First-principles data

chalcopyrite magnesium germanium phosphide by r²SCAN → V/N 22 Å³ per atom
hexagonal Ca4GdBi3 (P-6c2) by r²SCAN → V/N 32 Å³ per atom
rhombohedral KSc(CO3)2 (R-3) by r²SCAN → V/N 13 Å³ per atom
Sc2Cu2Zn15 (R-3m) by r²SCAN → V/N 15 Å³ per atom
triclinic TaSbO4 (P-1) by r²SCAN → V/N 14 Å³ per atom [expt.: TaSbO4 (Pnna): volume = 13.37 Å³/atom (diffraction)]
Cu2Al3 (P-3m1) by r²SCAN → V/N 15 Å³ per atom
orthorhombic ZrBi2 (Pnnm) by r2SCAN+rVV10 → V/N 27 Å³ per atom
Sr2NiUO6 (P21/c) by HSEsol → V/N 13 Å³ per atom